DFT results

CuAgNiCo in Pmm2 by r²SCAN => total magnetic moment per atom 0.64 μ_B/atom
Cd3Be3SSe5 in Cm by HSE => average Be-site bond length (4 nearest neighbors) 2.296 angstrom
Al₃Co₃Nb₂ in P4mm, +2.25% uniaxial strain along [110], other dimensions held by r²SCAN => calculated electronic band gap 0.00 eV
beta-tin monosulfide, +1.6% uniaxial strain along [010] by LDA => median ħω of optical transitions 2.443 eV
CuNpSbO in P4/nmm by rMS-RPBEl => N(E) within ~0.2 eV of E_F 1.492 states/eV per atom, spin polarization around the Fermi energy 87.62 %, largest single-site spin moment (m_max) 3.503 μ_B
Co₃N (tricobalt nitride) in P6₃22, spins ferromagnetic by LDA (remark: doubtful: it includes the strain energy of another functional's geometry) => E_form -0.11 eV per atom
thortveitite (scandium disilicate) in C2/m by HLE17 => conduction-band effective mass 2.94 m0
Cu2RhAl3 in P4/mmm by GGA-PBEsol => frequency of the lowest Γ-point optical mode (negative values denote imaginary frequencies) 115.8 cm⁻¹
Bi₇SbS₁₂ in Pm by PET-OMAD-S+D3(BJ) (machine-learned potential) => E_form -0.53 eV per atom
NiCoTa in Cmcm by PBEsol+DMFT => largest persistent d-electron local moment in the paramagnet 0.091 μ_B, maximum equal-time d-shell moment 1.424 μ_B, quasiparticle mass enhancement 1.270
FeCoNi in P3m1, on the lattice of RuCoNi by GGA-PBEsol => total magnetic moment per atom 1.69 μ_B/atom; vs observed: unstrained Fe0.333Co0.333Ni0.333 (alloy, Fm-3m): saturation moment per atom 1.702 μB (5 K, SQUID magnetometry)
NbZrC in P3̄m1 by HSE => calculated electronic band gap 0.00 eV